Calculated properties

Task: estimate the PBEsol+DMFT result for tetragonal nickel copper arsenide NiCuAs [P4/nmm, #129] (lattice fixed to that of NiZnAs).
Answer: largest paramagnetic-state d-shell local moment at long times 0.094 μB, largest equal-time local magnetic moment of any d shell 0.991 μB and quasiparticle mass enhancement 1.237

Task: estimate the r2SCAN+rVV10 result for rhombohedral Be₃ZnSeTe₃ [R3m, #160].
Answer: atomic volume 22 Å³/atom

Task: estimate the DFT-LDA result for orthorhombic intermetallic V₂Ni₂PtPd [Pmm2, #25] (biaxially strained by -1% in the (100) plane).
Answer: electronic density of states near the Fermi level (within about 0.2 eV) 0.859 states/eV per atom

Task: estimate the TM result for monoclinic molybdenum vanadium silicide MoVSi₂ [P2/m, #10] (lattice fixed to that of TiVSi₂).
Answer: electronic density of states near the Fermi level (within about 0.2 eV) 0.748 states/eV per atom and average v_F 4.900 10⁵ m/s

Q: What does optPBE-vdW give for rhombohedral cadmium tin selenide Cd₅Sn₃Se₈ [R3̄m, #166] (biaxially strained by -1.5% in the (0001) plane)?
A: The atomic volume is 25 Å³/atom.

Task: estimate the PBEsol+D3 result for hexagonal silver gold aluminum oxide AgAuAl₂O₄ [P6̄m2, #187].
Answer: stiffness matrix element C13 81.16 GPa, stiffness matrix element C33 519.1 GPa, stiffness matrix element C44 4.90 GPa and VRH Poisson's ratio 0.377

Task: estimate the GFN1-xTB (tight binding) result for monoclinic zirconium triselenide [P2₁/m, #11] (ε_[010] = +2%, uniaxial) (remark: doubtful: the gap is so narrow that the bands may be crossed or inverted).
Answer: calculated direct band gap 0.440 eV

Q: What does GGA-PBEsol give for K2TlPO4 [I-42m]?
A: The conduction-band effective mass is 0.94 mₑ.

Q: What does r2SCAN meta-GGA give for orthorhombic BiSbOSe₂ [Cmc2₁, #36]?
A: The mean Sb NN distance is 2.204 Å.

Task: estimate the r2SCAN meta-GGA result for rhombohedral NaIF₆ [R3̄, #148].
Answer: harmonic average of the effective mass of holes over crystal directions 2.823 mₑ

Q: What does GGA-PBEsol give for rhombohedral indium aluminum nitride InAlN₂ [R3m, #160] (remark: without LO-TO splitting)?
A: The top zone-centre optical mode is 769 cm-1.

Q: What does r2SCAN+D3(BJ) give for orthorhombic Sc₄Se₃SCl₄ [Fmm2, #42] (biaxially strained by -2% in the (001) plane) (remark: without LO-TO splitting)?
A: The top zone-centre optical mode is 341 cm-1.

Task: estimate the r2SCAN+rVV10 result for orthorhombic scandium tin oxide Sc₂SnO₅ [Cmc2₁, #36].
Answer: conduction-band effective mass 0.50 mₑ

Task: estimate the r2SCAN meta-GGA result for tetragonal KAlF₂Cl₂ [P4/mmm, #123].
Answer: harmonic average of the effective mass of holes over crystal directions 1.441 mₑ

Experimentally, unstrained Ba3Sc2Cu2O5S2 (I4/mmm) has a band gap of 3.24 eV (powder, diffuse reflectance).
Task: estimate the evGW@r2SCAN result for tetragonal Ba₃Sc₂Cu₂O₅S₂ [I4/mmm, #139] (-2.25% uniaxial deformation along [001], cell otherwise fixed).
Answer: calculated direct band gap 3.171 eV

When unstrained Fe3Ge (Fm-3m) is measured, the saturation moment per atom is 1.323 μB (saturation magnetisation).
Task: estimate the r2SCAN+rVV10 result for Fe3Ge [Fm-3m] (+2.4% uniaxial strain along [111]).
Answer: total magnetic moment per atom 1.8 μB/atom

Q: What does GGA-PBEsol give for tetragonal lanthanum iridium arsenide LaIrAs [I4₁md, #109] (+2% biaxial strain in (100), no Poisson relaxation) (remark: without LO-TO splitting)?
A: The top zone-centre optical mode is 229 cm-1.

Task: estimate the DFT-LDA result for AuInSn2 [P4mm].
Answer: E_f -0.1 eV atom⁻¹

Task: estimate the DFT-LDA result for orthorhombic cesium magnesium tin silicide Cs₄Mg₂SnSi [Amm2, #38].
Answer: atomic volume 41 Å³/atom

In the lab, ZnMoO4 (P-1) shows a volume of 14.27 Å³/atom (diffraction).
Task: estimate the PET-OMat-S (machine-learned potential) result for ZnMoO4 [C2/c].
Answer: atomic volume 12 Å³/atom

Q: What does HSE12 give for monoclinic Cd₄SnGeO₈ [C2/m, #12]?
A: The calculated energy band gap is 2.3 eV.

Task: estimate the BEEF-vdW result for orthorhombic cesium rubidium potassium hydride CsRb₂KH₄ [Cmmm, #65].
Answer: E_f -0.2 eV atom⁻¹

Task: estimate the PET-OMAD-S (machine-learned potential) result for orthorhombic gallium aluminum phosphide GaAl₂P₃ [Imm2, #44] (at 2 GPa).
Answer: mean κ_lat (T = 300 K) 37.30 W m-1 K-1 and Tr(κ_L)/3 at 300 K with zero isotopic mass variance 38.05 W m-1 K-1

Task: estimate the GGA-PBEsol result for tetragonal platinum cobalt nickel silicide PtCoNi₂Si₂ [P4mm, #99] (lattice fixed to that of PtPdNi₂Si₂) (remark: without LO-TO splitting).
Answer: top zone-centre optical mode 441 cm-1